Calculated properties

With PBE+D3(BJ), we obtain for SnO (Pmn21) ([001], [100] shear strain component = +3.6%) a lowest Γ-point phonon frequency excluding acoustic modes (imaginary reported as negative) of 95.73 cm^-1 and a mean clamped-ion dielectric constant of 7.484.

With PBEsol, we obtain for Fe2Si (P63/mmc) a magnetic moment of 1.05 μ_B/atom.

With PBEsol, we obtain for WTa3O8 (Immm) (pressurized to 20 GPa) an atomic volume of 10.8 Å^3/atom.

Calculations on RuZr3N4 (P-6m2) with PBE yield a DOS within ~0.2 eV of EF of 0.563 states/eV per atom.

With PBEsol, we obtain for Si5C2Ge3 (I-4m2) (+3% biaxial (001) strain at constant perpendicular cell length) a DOS within ~0.2 eV of EF of 0.112 states/eV per atom.

Calculations on CoFe3 (R-3m) (+0.5% [11-20] uniaxial strain) with EAM (force field) yield an E_strain of 0.023 meV per atom and a uniaxial stress (tension positive) of 0.197 GPa.

With PBEsol0, we obtain for Ta2CoO6 (P42/mnm) (ferromagnetic (001) sheets with alternating magnetization) a theoretical minimum direct band gap of 4.442 eV and a maximum spin magnetic moment on a single atom of 2.722 μB. As measured, Ta2CoO6 (P42/mnm) has an optical gap of 3.22 eV (taking the gap as direct, at an unstated temperature, by diffuse reflectance, on a powder).

With r²SCAN, we obtain for Sn2ScCuO6 (Amm2) a density ρ of 5.615 g/cm^3, a mean NN distance of 2.007 Å, a length of lattice vector a of 8.033 Å, a lattice parameter b of 5.539 Å, a c lattice constant of 5.875 Å and an average distance from the Sc site to its 5 nearest neighbors of 2.182 Å.

Calculations on Ba2Sn2Se3Te3 (Cm) with SCAN yield a DOS within ~0.2 eV of EF of 0.163 states/eV per atom.

Calculations on wurtzite BP (ε_biax = +0.5% in the (0001) plane) with SCAN yield a direction-averaged hole mass mh (harmonic mean) of 0.355 m_e, an E_strain of 0.854 meV per atom and an average in-plane stress (tensile positive) of 2.438 GPa.

Calculations on Al2BP3 (P3m1) with r²SCAN (remark: doubtful) yield an electron effective mass of 0.35 m_e.

Calculations on CdPbSe2 (P3m1) with HSE03 yield a theoretical minimum direct band gap of 2.112 eV.

Calculations on L10 FePd (P4/mmm) with PBE yield a magnetic moment of 1.64 μ_B/atom. As measured, FePd (alloy, Fm-3m) has a saturation moment per atom of 1.685 μB (magnetic induction).

With PET-OMat-S (machine-learned potential), we obtain for argutite (GeO2) (ε_biax = -2% in the (001) plane) an atomic volume of 9.5 Å^3/atom. In the lab, unstrained GeO2 (P42/mnm) shows a volume of 9.26 Å³/atom (diffraction).

With PBEsol, we obtain for FeCl3 (Pm-3m) (pressurized to 6 GPa) a maximum spin magnetic moment on a single atom of 3.425 μB. In experiments on FeCl3 (R-3) at ambient pressure, the ordered moment is 4.3 μB (for Fe, 4.2 K, neutron diffraction).

Calculations on MnFe3 (Pmm2) with PET-OMat-S (machine-learned potential) yield a bulk modulus B of 227 GPa.

With PET-OMat-S (machine-learned potential), we obtain for Cd2MgS2Se (P3m1) an E_f of -0.86 eV per atom.

Calculations on Al2YLaO6 (R32) with SevenNet-0 (machine-learned potential) yield an E_f of -3.32 eV per atom.

With PBEsol, we obtain for rhombohedral Sb (ε_biax = +0.75% in the (11-20) plane) an atomic volume of 29.9 Å^3/atom. Experimentally, unstrained Sb (R-3m) has a volume of 30.20 Å³/atom (diffraction).

With LDA, we obtain for Ga2NAs (Pm) (remark: doubtful: it includes the strain energy of another functional's geometry) an E_f of -0.21 eV per atom.

Calculations on NiC3N4 (I-42m) (pressurized to 4 GPa) with PBE yield a length of lattice vector a of 3.787 Å, a c lattice constant of 7.176 Å, a density ρ of 4.865 g/cm^3, a mean NN distance of 1.560 Å and an average distance from the N site to its 4 nearest neighbors of 1.622 Å.

With LDA, we obtain for MnSe (F-43m) (ferromagnetic configuration) (remark: doubtful) a DOS within ~0.4 eV of EF of 0.876 states/eV per atom.

With MACE-MPA-0 (machine-learned potential), we obtain for Cd3HgS3Se (P3m1) a polycrystalline shear modulus in the Voigt-Reuss-Hill approximation of 14.37 GPa, a VRH-averaged elastic modulus E of 39.09 GPa, a single-crystal elastic constant C11 of 65.85 GPa, a single-crystal elastic constant C12 of 39.63 GPa, a single-crystal elastic constant C13 of 32.15 GPa and a single-crystal elastic constant C33 of 81.60 GPa.

With LDA, we obtain for GaAl3As4 (Amm2) (remark: doubtful: it includes the strain energy of another functional's geometry) an E_f of -0.42 eV per atom.